Calculated properties

## CuPt-ordered GaP0.5As0.5
DFT-PBEsol results
volume: 21 Å³ per atom

## Nb3V3Fe2 (space group Fmmm), Fmmm configuration, 75% heteroatomic pairs
PET-OMat-S (machine-learned potential) results
volume: 15 Å³ per atom

## Sn6H16O4P2 (space group P-1)
rVV10 results
volume: 15 Å³ per atom

## FePd3Pt5 (space group Imm2), spins antiparallel between neighbouring (110) planes
DFT-PBEsol results
volume: 15 Å³ per atom

## NbSn2S2Se4 (space group P3m1), -2.4% biaxial strain parallel to (0001)
r2SCAN+D3(BJ) results
volume: 23 Å³ per atom

## Zr2TiNi2Si3 (space group Cmc21)
DFT-HSE06 results
volume: 15 Å³ per atom

## V8Ga4BC3 (space group R3m), +1.6% biaxial strain parallel to (0001)
DFT-r2SCAN results
volume: 12 Å³ per atom

## Sr2SnPbO6 (space group C2/m)
DFT-r2SCAN results
volume: 14 Å³ per atom

## Hf4N (space group Cmce), at 5 GPa
DFT-r2SCAN results
volume: 18 Å³ per atom

## Ni9InSn2 (space group P-6m2)
AM05 results
volume: 13 Å³ per atom

## RuMo3 (space group P21/m), at 12 GPa
DFT-PBEsol results
volume: 14 Å³ per atom

## TaNbWRu3 (space group P4mm)
PET-MAD-S 1.6 (machine-learned potential) results
volume: 15 Å³ per atom

## HfZr6In (space group Amm2), under uniaxial strain of +0.8% in the [001] direction
DFT-PBEsol results
volume: 22 Å³ per atom

## α-tetrafluoromethane, at 1.5 GPa
PET-OMAD-S+D3(BJ) (machine-learned potential) results
volume: 12 Å³ per atom
measured: CF4 (C2/c) at ambient pressure: volume = 13.32 Å³/atom (diffraction)

## dicyanogen (space group Pbca), -1% biaxial strain parallel to (001)
r2SCAN+D3(BJ) results
volume: 16 Å³ per atom

## Ir5Ni3 (space group Cmmm)
SevenNet-0 (machine-learned potential) results
volume: 13 Å³ per atom

## Ni3AgSn2Sb (space group Cm), at 8 GPa
DFT-PBEsol results
volume: 16 Å³ per atom

## Nb2Co7 (space group C2/m), at 5 GPa
DFT-PBEsol results
volume: 11 Å³ per atom

## BaTiS4 (space group C2/c), +2% biaxial strain in the (100) plane
DFT-PBEsol results
volume: 27 Å³ per atom

## CoAg (space group R-3m), at 4 GPa
DFT-PBEsol results
volume: 13 Å³ per atom

## UCoGe (space group P63/mmc)
DFT (LDA) results
volume: 15 Å³ per atom

## Cs3TaSe4 (space group I-42m)
DFT-PBEsol results
volume: 49 Å³ per atom

## C16H6S6 (space group C2/c)
HSE06+D3(BJ) results
volume: 13 Å³ per atom
measured: volume = 12.73 Å³/atom (160 K, diffraction)

## Ag4SiGeS6 (space group Cm)
DFT-r2SCAN results
volume: 22 Å³ per atom